manganous oxide in C2/m, #12
functional: r²SCAN
calculated bandgap: 0.80 eV
expt.: MnO (Fm-3m): band gap 3.6 eV

Au1 Cs1 Te1 in Pnma, #62
functional: an optimally tuned hybrid with spin-orbit coupling
calculated bandgap: 3.01 eV

CuFeCl4 in P-42c
functional: GGA-PBE
calculated bandgap: 0.63 eV

Ir2 Lu7 Se2 in Imm2, #44
functional: GGA-PBE
calculated bandgap: 0.00 eV

Li2Mn2GaTe5 in P21
functional: r²SCAN
calculated bandgap: 0.00 eV

B2 Ba1 K1 Lu1 O6 in R3m, #160
functional: HSE
calculated bandgap: 5.93 eV

Hg1 Sb2 Te5 Tl2 in Cm, #8
functional: r²SCAN+rVV10
calculated bandgap: 0.43 eV

Cs2AgAuBr6 in I4/mmm
functional: HSE
calculated bandgap: 0.86 eV

B1 Lu1 N2 in I-42d, #122
functional: HSE
calculated bandgap: 2.91 eV

MnGaAsTe in P-4m2
functional: HSE
calculated bandgap: 0.00 eV

Cs3 F6 Tl1 in R-3, #148
functional: HSE
calculated bandgap: 5.69 eV

K2NiF4-type Rb2MgF4 in I4/mmm, #139
functional: DD-r²SCANH with spin-orbit coupling
calculated bandgap: 12.32 eV